DFT results

According to PET-MAD-S 1.6 (machine-learned potential), YGaAlN₃ (space group Imm2, no. 44) has an enthalpy of formation of -1.04 eV per atom.
At the PBEsol level, Li₂TaNbO₆ (space group Fm-3m, no. 225) (at 10 GPa) (remark: doubtful) shows a m_e* of 0.38 m₀.
According to PBE, WMn (space group Pm-3m, no. 221) (remark: not the ground state; doubtful: it includes the strain energy of another functional's geometry) has a total energy with respect to the Cmmm structure of 3.55 meV atom⁻¹.
At the TPSS level, WTi₃Si₄ (space group Pmm2, no. 25) shows a density of electronic states g(E) within roughly 0.2 eV on either side of the Fermi level of 0.495 states/eV per atom.
At the PBE0@PBE level, Sr₂AlNbO₆ (space group P4/mmm, no. 123) (+1.6% biaxial strain in the (001) plane, other dimensions held) shows a calculated smallest valence-to-conduction band gap at the same k-point of 3.782 eV.
At the vdW-DF-cx level, CaAuAs (space group P6₃/mmc, no. 194) (+1% biaxial strain in the (10-10) plane) shows a strain energy E_s of 1.504 meV atom⁻¹ and a mean biaxial stress (tension positive) of 1.052 GPa.
According to PW91, Fe4N (space group Pm-3m) (remark: doubtful: it includes the strain energy of another functional's geometry) has an enthalpy of formation of 0.07 eV per atom. Experimentally, it has a formation enthalpy of -2.55 kcal/mol, or -0.0221 eV/atom (298 K).
According to r2SCAN, BaMo6S8 (space group R-3) (-1% biaxial strain in the (0001) plane) has an out-of-plane strain ε_⊥ for the (0001) orientation of 0.392 %.
According to LDA, SrPbTi₂O₆ (space group P4/mmm, no. 123) has a m_e* of 0.61 m₀.
At the GFN1-xTB (tight binding) level, Pb₅CdSe₆ (space group C2/m, no. 12) shows a lowest zone-center optical phonon frequency (negative if imaginary) of 30.24 1/cm.
At the PBE level, LiCoF₄ (space group P2₁/c, no. 14) (-2% uniaxial strain along [100]) (remark: not the ground state) shows a cell volume per atom of 11.2 Å³ per atom. Measurements on unstrained LiCoF4 (P21/c) find a volume of 10.65 Å³/atom (diffraction).
According to r2SCAN, Fe₃GaP (space group Pm-3m, no. 221) has a density of electronic states g(E) within roughly 0.2 eV on either side of the Fermi level of 0.471 states/eV per atom, a spin polarization around the Fermi energy of -24.91 % and a maximum site-projected spin moment of 2.209 μ_B.